Calculated properties

WTeSe in Pm, No. 6 by PBE+D3(BJ) → volume per atom 22.5 Å³/atom
InSb by DFT-PBEsol → volume per atom 34.5 Å³/atom; vs measured: volume 33.85 Å³/atom (diffraction)
FeIn2S4 in Fd-3m by MACE-MPA-0 (machine-learned potential) → volume per atom 21.7 Å³/atom
AlB$_5$N$_6$ in P-62m, No. 189 by rVV10 → volume per atom 9.8 Å³/atom
GaHg in P2$_1$3, No. 198 by DFT-PBE → volume per atom 23.3 Å³/atom
D019 Ni$_3$Sn by DFT-PBE → volume per atom 13.2 Å³/atom; vs measured: volume 12.89 Å³/atom (diffraction)
ScAlO$_3$ in Cm, No. 8 by DFT-PBE → volume per atom 11.1 Å³/atom; vs measured: ScAlO3 (Pnma): volume 9.30 Å³/atom (293 K, diffraction)
RuPt in C2/m, No. 12 by DFT-PBEsol → volume per atom 14.2 Å³/atom
S1 Se2 Te1 Zn4 in Pm by DFT-PBEsol → volume per atom 22.9 Å³/atom
Zn$_2$Cd$_2$Se$_2$STe in Pmm2, No. 25 by Stillinger-Weber (force field) → volume per atom 25.8 Å³/atom
PtNiSi$_2$ in Pmc2$_1$, No. 26 by DFT-PBE → volume per atom 13.8 Å³/atom
K in Fm-3m, No. 225 by RPBE → volume per atom 78.8 Å³/atom; vs measured: K (Im-3m): volume 71.77 Å³/atom (66 K, diffraction)
Hf$_2$TiGeO$_8$ in P1, No. 1 by MACE-MPA-0+D3(BJ) (machine-learned potential) → volume per atom 10.7 Å³/atom
Al$_4$P$_2$AsSb in Pm, No. 6 by GFN1-xTB (tight binding) → volume per atom 22.2 Å³/atom
Li$_2$SeO$_4$ in Cmcm, No. 63 by SevenNet-0 (machine-learned potential) → volume per atom 11.4 Å³/atom; vs measured: Li2SeO4 (R-3): volume 12.41 Å³/atom (diffraction)
CoNiAl$_2$ in P4/mmm, No. 123 by DFT-PBEsol → volume per atom 11.5 Å³/atom